Computed values

## rhombohedral BiAlO3(11-20) surface [R3c], 8.0 Å film
GGA-PBEsol results
computed bandgap: 2.12 eV

## LiAsSe2 [C2/m]
HSE06@PBE results
remark: doubtful: the step to a band edge, which was taken from another method's bands, may not hold here
computed bandgap: 0.30 eV
measured: LiAsSe2 (Cc): band gap 1.11 eV (powder)

## Mg2ZnCl6 [C2/m]
HSE06@PBE results
computed bandgap: 6.05 eV

## CdHgTe2 [R3m], (11-20) surface, 9.2 Å film
GGA-PBEsol results
computed bandgap: 0.94 eV